Calculated properties

Task: estimate the PBE0 result for pyrochlore Lu2Ti2O7 [Fd-3m].
Answer: calculated smallest direct gap 4.996 eV

Task: estimate the PBE result for NTiW [P31m] ((0001) plane strained biaxially by -2.4%).
Answer: lattice strain Δd/d0 of the (0001) planes 2.197 %

Task: estimate the HSE06@PBE result for ordered HfS₁.₅Se₀.₅ [P3m1].
Answer: calculated energy gap 1.31 eV

Q: What does PBEsol give for CaO₄SrV [I4mm] (uniaxially strained by -2.4% along [001], zero transverse strain)?
A: The DOS within ~0.2 eV of EF is 0.341 states/eV per atom, the spin polarization ratio near the Fermi energy is 80.05 %, the maximum local spin moment is 0.504 Bohr magnetons and the applied uniaxial stress (σ > 0 for tension) is -6.486 GPa.

Task: estimate the PBEsol result for CdMnSSe [R3m] (+2% biaxial strain in the (0001) plane).
Answer: volume 19.7 Å3/atom

Task: estimate the PBE result for an atomically thin sheet of MoReS₄ (strained -0.8% along both in-plane axes) (remark: without LO-TO splitting).
Answer: highest Γ-point phonon frequency 406 cm⁻¹

Q: What does PBEsol give for In₆Te₇ [P2₁/m] (under an applied pressure of 6 GPa)?
A: The volume is 26.6 Å3/atom.

Task: estimate the PET-OMat-S (machine-learned potential) result for hexagonal Mg₂Ni [P6₂22] (-3% uniaxial deformation along [0001]).
Answer: volume 16.7 Å3/atom
In experiments on unstrained Mg2Ni (P6222), the volume is 17.25 Å³/atom (diffraction).

Task: estimate the PBEsol result for Ge₂PbSi [P-4m2].
Answer: lowest optical phonon frequency at Γ (imaginary shown as negative) 48.45 cm⁻¹

Q: What does PBE+D3 give for ordered Cd₀.₅Hg₀.₅Te [P-4m2]?
A: The lowest optical phonon frequency at Γ (imaginary shown as negative) is 23.03 cm⁻¹.

Task: estimate the PBE result for In₃N₂Sb [I-4m2].
Answer: DOS within ~0.2 eV of EF 0.336 states/eV per atom

Task: estimate the PBE result for Eu₃STe₂ [P-3m1].
Answer: magnetization M 3.50 μB per atom

Task: estimate the PET-OMAD-S (machine-learned potential) result for rock-salt SnTe [Fm-3m].
Answer: volume 31.0 Å3/atom
Measurements on SnTe (Fm-3m) find a volume of 31.45 Å³/atom (diffraction).

Q: What does PBEsol give for Al₂BaO₆Zr [Imm2]?
A: The calculated smallest direct gap is 3.257 eV.

Task: estimate the PBEsol result for FNSn [F-43m].
Answer: calculated energy gap 0.34 eV

Q: What does PBEsol give for CrW₄ [R-3m] (under biaxial strain of -3% in the (11-20) plane, other dimensions fixed)?
A: The DOS within ~0.2 eV of EF is 0.541 states/eV per atom, the strain energy per atom is 65.62 meV atom⁻¹ and the mean in-plane normal stress in the tension-positive convention is -25.11 GPa.

Task: estimate the vdW-DF-cx result for Lu2GaAlO6 [Cm].
Answer: conduction-band effective mass 0.35 m0

Task: estimate the PBEsol result for C₂TaW [P4/mmm] ((001) plane strained biaxially by -1.2%).
Answer: volume 10.4 Å3/atom

Q: What does PBEsol give for PbZnSeTe [R3m]?
A: The formation energy per atom is -0.32 eV/atom.

Task: estimate the rev-vdW-DF2 result for ordered Sn₀.₅Ge₀.₅Se₀.₅Te₀.₅ [Pm] (-0.8% uniaxial deformation along [010]).
Answer: volume 27.8 Å3/atom

Q: What does r2SCAN give for ordered Ga₀.₄Al₀.₆As [I-4m2]?
A: The calculated energy gap is 1.61 eV.

Task: estimate the PW91 result for Au3Ag3Sn2 [Pmm2] (remark: doubtful: it includes the strain energy of another functional's geometry).
Answer: formation energy per atom -0.01 eV/atom

Task: estimate the HSE06@PBE result for ordered Sn₀.₂₅Si₀.₇₅O₂ [C2/m].
Answer: calculated energy gap 5.02 eV

Task: estimate the PBEsol result for HfPtS₄ [P2/m] (under biaxial strain of +1.6% in the (001) plane, other dimensions fixed).
Answer: directionally averaged hole effective mass (harmonic mean) 0.578 m0

Q: What does AM05 give for a sheet of GaSbBr6 (+1.5% biaxial strain in its plane)?
A: The E_vac − E_VBM is 6.51 eV.

Task: estimate the LDA result for Na2S [Pnma].
Answer: formation energy per atom -1.13 eV/atom
In experiments on Na2S (cubic, Fm-3m), the formation enthalpy is -372 kJ/mol (298 K).

Q: What does PBEsol+U give for AgInMo₂O₈ [I-4]?
A: The calculated smallest direct gap is 0.765 eV.

Task: estimate the PBE result for CoCu₂ [C2/m] (cell parameters taken from PtCu₂).
Answer: DOS within ~0.2 eV of EF 1.009 states/eV per atom, spin polarization ratio near the Fermi energy -67.16 % and maximum local spin moment 1.750 Bohr magnetons

Q: What does MACE-MPA-0 (machine-learned potential) give for As₂Sb₂Zn₄Zr [P4/mmm]?
A: The formation energy per atom is -0.11 eV/atom.

Q: What does r2SCAN+D3(BJ) give for BrPSn [P3m1]?
A: The directionally averaged hole effective mass (harmonic mean) is 0.619 m0.

Q: What does PBE give for Ni₃Pt [Imm2]?
A: The DOS within ~0.2 eV of EF is 1.799 states/eV per atom, the avg. Fermi velocity vF is 1.911 10⁵ m/s, the spin polarization ratio near the Fermi energy is -78.81 % and the maximum local spin moment is 0.720 Bohr magnetons.

Q: What does PBE give for CrGe₂Si₂W [Amm2] ((100) plane strained biaxially by +1%)?
A: The volume is 14.1 Å3/atom.